DFT results

crystal & space group & case & theory & remark & result & measured \\
\hline
MnHfN2 & P3m1 & on the lattice of ZnHfN2 & HSE06 & - & largest spin moment on one atom 4.049 μB & - \\
MnCdSe$_{2}$ & R$\bar{3}$m, #166 & - & HSE06 & - & largest spin moment on one atom 3.655 μB & - \\
CaFe$_{2}$S$_{4}$ & I4/m, #87 & - & LDA+U & - & largest spin moment on one atom 3.770 μB & - \\
Ba$_{2}$CoO$_{3}$ & Immm, #71 & - & BEEF-vdW & doubtful & largest spin moment on one atom 1.443 μB & - \\
AgCuF$_{6}$ & P312, #149 & +1.2% shear strain between [11-20] and [1-100] & r2SCAN & - & largest spin moment on one atom 1.058 μB; energy relative to the unstrained cell 0.154 meV/atom; shear stress 0.352 GPa & - \\
Fe$_{2}$As$_{2}$O$_{7}$ & C2/m, #12 & on the lattice of Fe2P2O7 & mTASK & - & largest spin moment on one atom 3.740 μB & - \\
Rb2VF4 & I4/mmm & -1% biaxial strain in the (001) plane & r2SCAN+D3(BJ) & - & largest spin moment on one atom 2.384 μB; energy relative to the unstrained cell 1.427 meV/atom; mean in-plane stress, positive in tension -1.391 GPa & - \\
α-oxygen & C2/m, #12 & - & rev-vdW-DF2 & - & largest spin moment on one atom 0.812 μB & - \\
CuMg2As2O8 & P-1 & - & PBEsol+SOC & - & largest spin moment on one atom 0.607 μB; largest orbital moment on one atom, in size 0.095 μB & - \\
CuC$_{2}$N$_{2}$Se$_{2}$ & P$\bar{1}$, #2 & on the lattice of CuC2N2S2 & LDA+U & - & largest spin moment on one atom 0.434 μB & - \\
Mg$_{3}$Mn$_{3}$Se$_{4}$Te$_{2}$ & P3m1, #156 & - & LDA & not the ground state & largest spin moment on one atom 4.809 μB & - \\
SrMoF$_{6}$ & P312, #149 & +0.8% biaxial strain in the (11-20) plane & mBJ & - & largest spin moment on one atom 1.728 μB & - \\
Fr$_{2}$MnI$_{2}$Cl$_{4}$ & I4/mmm, #139 & - & HSE06 & doubtful: the cells may differ in a second way, such as a distortion that only some of them made, so their differences needn't come from the stated change & largest spin moment on one atom 3.475 μB & - \\
AgMn$_{2}$GaTe$_{4}$ & I$\bar{4}$2m, #121 & on the lattice of AgMn2InTe4 & r2SCAN & - & largest spin moment on one atom 4.510 μB & - \\
tetragonal Ga$_{2}$MoSc$_{2}$V & P$\bar{4}$m2 & - & LDA & doubtful & largest spin moment on one atom 0.000 μB & - \\
LiFeF$_{6}$ & P312, #149 & on the lattice of LiRuF6 & GAM & - & largest spin moment on one atom 2.623 μB & - \\
MnNiF$_{6}$ & R$\bar{3}$, #148 & - & BLYP & - & largest spin moment on one atom 2.677 μB & - \\
InSnCrF$_{6}$ & P3, #143 & - & HSE06 & - & largest spin moment on one atom 2.595 μB & - \\
iron(IV) fluoride & Cmmm, #65 & +1.5% uniaxial strain along [100], other dimensions held & r2SCAN & not the ground state & largest spin moment on one atom 3.191 μB & - \\
Sr$_{2}$MnO$_{3}$ & Immm, #71 & -0.5% uniaxial strain along [010] & HSE06 & doubtful: the k-mesh, or the interpolation on it, may be too coarse & largest spin moment on one atom 3.457 μB & - \\
GeCu$_{2}$O$_{4}$ & C2/c, #15 & +1.2% uniaxial strain along [100] & r2SCAN+D3(BJ) & - & largest spin moment on one atom 0.687 μB & unstrained GeCu2O4 (I41/amd): ordered moment = 0.89 μB (for Cu, 2 K, neutron powder diffraction) \\
PbRuTeO$_{6}$ & P312, #149 & -2% biaxial strain in the (0001) plane & HISS & - & largest spin moment on one atom 1.358 μB; energy relative to the unstrained cell 11.37 meV/atom; mean in-plane stress, positive in tension -6.506 GPa & - \\
CuCrO2 & Cmcm & - & PBEsol+U & - & largest spin moment on one atom 2.972 μB & CuCrO2 (R-3m): ordered moment = 2.8 μB (for Cr, give or take 0.2, the largest moment of an elliptical helix, at 5 K, by neutron diffraction, on a single crystal) \\
CdI2-type manganese(IV) oxide & - & - & rVV10 & - & largest spin moment on one atom 2.621 μB & MnO2 (P42/mnm): ordered moment = 2.34 μB (for Mn) \\